3C-SiC in F-43m, (110) plane strained biaxially by +1.5% | r2SCAN meta-GGA | average volume per atom 10.6 A^3/atom [measured: unstrained SiC (F-43m): volume = 10.35 Å³/atom (diffraction)]
Cd1 Ga1 Sc1 in P-6m2, same cell size and shape as ScAgGa | HSE06 hybrid DFT | mean density of states in a window of roughly ±0.2 eV centred on EF 0.461 states/eV per atom | average vF 6.423 10⁵ m/s
ordered In0.4Al0.6N in R3m, (0001) plane strained biaxially by +2%, remaining dimensions unchanged | DD-RSH-CAM | theoretical bandgap energy 2.44 eV
Ti8Fe2ZnCd in I4/mmm, +1.5% uniaxial strain along [001], other dimensions held | TASK | mean density of states in a window of roughly ±0.4 eV centred on EF 0.619 states/eV per atom
Ca2 Pb1 Se3 in P-3m1 | DFT (PBEsol) | hole effective mass (harmonic mean over directions) 0.316 m_0 | isotropic shear modulus μ (Hill approximation) 31.56 GPa | E_Hill 78.83 GPa | elastic stiffness coefficient c11 89.67 GPa | elastic stiffness coefficient c12 27.06 GPa
V1 W3 in Fm-3m | DFT (PBEsol) | mean density of states in a window of roughly ±0.4 eV centred on EF 0.447 states/eV per atom | Γ-point frequency of the computational cell's topmost phonon branch 287.5 cm-1
TaWCSe2 in P3m1 | DFT-LDA | average volume per atom 15.9 A^3/atom
ordered Mg0.75Hg0.25Se in Pm-3m | r2SCAN meta-GGA | D_calc 5.685 g/cm³ | ⟨dNN⟩ 2.781 Å | cell length a 5.563 Å | mean nearest-neighbour (NN) distance of magnesium for a coordination number of 6 2.781 Å | mean nearest-neighbour (NN) distance of mercury for a coordination number of 6 2.781 Å
Al1 Cd1 In1 Se4 in I-4 | r2SCAN meta-GGA | average volume per atom 28.0 A^3/atom
Cd5 Rb1 in P6/mmm | PET-MAD-S 1.6 (machine-learned potential) | lowest optical phonon frequency at Γ (imaginary shown as negative) 57.45 cm-1
WRu2Ge in P4/mmm | r2SCAN meta-GGA | average volume per atom 14.1 A^3/atom
Zn3In2Te2 in R-3m | DFT-LDA | mean density of states in a window of roughly ±0.2 eV centred on EF 0.492 states/eV per atom
LiZrRhPb in F-43m | HSE06 hybrid DFT | theoretical smallest valence-to-conduction band gap at the same k-point 2.228 eV
Au2 S2 Si1 Te2 Zn1 in C2 | PBEsol+D3(BJ) | hole effective mass (harmonic mean over directions) 0.609 m_0
NiAs-type IrSn, (11-20) plane strained biaxially by +1% | SOGGA (remark: without LO-TO splitting) | maximum zone-center phonon frequency (no LO-TO splitting) 180 cm-1
Au1 P1 S2 in Cm, [001] axis strained by +2.4%, remaining dimensions unchanged | r2SCAN+D3(BJ) (remark: without LO-TO splitting) | maximum zone-center phonon frequency (no LO-TO splitting) 675 cm-1
P1 S3 Sb2 Sc6 in C2/m | PET-OMAD-S (machine-learned potential) | formation energy per atom -1.58 eV atom⁻¹
Ni4 Si1 Y1 in Cmmm | r2SCAN meta-GGA | D_calc 7.319 g/cm³ | ⟨dNN⟩ 2.428 Å | cell length a 5.029 Å | cell length b 8.116 Å | unit cell dimension c 3.910 Å | average nearest-neighbor distance at the 8-coordinate Si site 2.363 Å
Rb2NaScCl6 in Fm-3m | GW (G0W0@HSE06) | photon energy at which the absorption coefficient reaches 10 μm⁻¹ 8.142 eV | spectral reflectance at 589 nm 5.057 % | 589 nm refractive index 1.580 | absorption index k at 589 nm 0.000 | 193 nm refractive index 1.741 | absorption index k at 193 nm 0.000
C1 Pb1 Y3 in Pm-3m | PET-OMAD-S (machine-learned potential) (remark: without LO-TO splitting) | maximum zone-center phonon frequency (no LO-TO splitting) 390 cm-1
Sc2Au2CdCu in I4/mmm | r2SCAN+SOC | average volume per atom 18.0 A^3/atom
ordered Ta0.25Nb0.75 in Cmcm | DFT (PBEsol) | average volume per atom 17.5 A^3/atom
Bi4 Ge1 Te7 in P-3m1, -2.4% uniaxial strain parallel to [11-20] | MS-PBEl | theoretical smallest valence-to-conduction band gap at the same k-point 0.566 eV [measured: unstrained Bi4 Ge1 Te7 (layered, alternating Bi2Te3 quintuple and GeBi2Te4 septuple layers, PbBi4Te7 type, P-3m1): band gap = 0.17 eV (single crystal, 23 K, ARPES)]
Ag2 Ca1 S3 Se1 Si1 in P1 | TM (remark: doubtful: it relaxed to a cell whose proportions differ from the given one's by over 8%) | mixing enthalpy with respect to I222 CaAg2SiSe4 and I222 CaAg2SiS4 2.378 meV/atom
B4 Mo1 V1 in Immm | r2SCAN+SOC | mean density of states in a window of roughly ±0.2 eV centred on EF 0.416 states/eV per atom
Cs1 F6 Hg1 In1 in P312 | DFT (PBEsol) | formation energy per atom -2.24 eV atom⁻¹
Al2 Mo1 Zn1 in I-4m2 | SevenNet-0 (machine-learned potential) | formation energy per atom -0.27 eV atom⁻¹
Sc3ZrN4 in Cmmm | DFT (PBEsol) | formation energy per atom -2.09 eV atom⁻¹
ordered MgSe0.5Te0.5 in R-3m, -0.5% uniaxial strain parallel to [1-100] | DD-RSH-CAM | theoretical bandgap energy 1.15 eV
Al6 Ca1 Pd1 in P4/mmm, (001) plane strained biaxially by -2.4%, remaining dimensions unchanged | HSE06 hybrid DFT | mean density of states in a window of roughly ±0.2 eV centred on EF 0.247 states/eV per atom | ΔE vs. the undeformed cell 13.02 meV/atom | average in-plane stress (tensile positive) -4.574 GPa
Ti3In in I4/mmm | DFT-LDA (remark: without LO-TO splitting) | maximum zone-center phonon frequency (no LO-TO splitting) 268 cm-1
ZrTiGe in I4/mmm | DFT-LDA | average volume per atom 17.1 A^3/atom